Computed values

1. TiVGe2Si2 [F222]: DFT (PBEsol) density of states within about 0.4 eV of the Fermi level 0.383 states/eV per atom
2. InN (indium nitride), slab model of the (110) surface, about 8 Å thick, with Ti for the outermost In: DFT (PBEsol) density of states within about 0.2 eV of the Fermi level 0.487 states/eV per atom, spin polarisation near the Fermi level 59.39 %, largest spin moment on one atom 0.430 μB
3. Mg2BeCd2Te5 [R3m], (11-20) surface, 6.8 Å film: r²SCAN+rVV10 electron affinity 3.56 eV
4. (0 1 0)-oriented baddeleyite-type titanium dioxide surface, 7.3 Å film: RPBE calculated smallest direct gap 1.936 eV; vs experimental value: bulk TiO2 (anatase, I41/amd): smallest direct gap = 3.5 eV
5. HfSiO4 (hafnium silicate) [I41/amd], (1 1 0)-oriented surface, 11.7 Å film: PET-OMat-S+D3(BJ) (machine-learned potential) surface energy 1.57 J/m²
6. CrO3 (chromium trioxide) [Ama2], under -1.2% of biaxial strain in the (001) plane: rVV10 lattice constant a 5.680 Å, lattice constant b 8.377 Å, lattice constant c 4.763 Å; vs experimental value: CrO3 (Ama2): a = 5.743, b = 8.557, c = 4.789 Å (diffraction, on the paper's own axes)
7. LiCuIn2Te4 [I-4], neutral In antisite on the Li site (In_Li), under +2% of biaxial strain in the (001) plane, 32-atom cell, from the pure elements: PET-MAD-S 1.6 (machine-learned potential) formation energy 2.08 eV
8. Tl2HF, ultrathin sheet: revPBE (remark: doubtful: the cell and its end members may not have kept one structure) energy of mixing from TlF and TlH as such sheets 11.46 meV/atom
9. Co3Se4 (tricobalt tetraselenide) [C2/m], (0 0 1)-oriented surface, 5.3 Å film: DFT (PBEsol) density of states at the Fermi level 0.814 states/eV per atom, spin polarisation near the Fermi level -9.41 %, largest spin moment on one atom 0.385 μB
10. (0 0 1)-oriented B11 TiCu surface, 17.5 Å film: DFT-LDA density of states within about 0.2 eV of the Fermi level 0.940 states/eV per atom
11. (11-20)-oriented ScCdInO4 surface [R3m], 6.8 Å film: DFT (PBE) calculated band gap 1.74 eV
12. ordered Hg0.25Mg0.375Zn0.375S0.5Se0.5 [P1]: PET-OMat-S+D3(BJ) (machine-learned potential) volume 23.6 Å³ per atom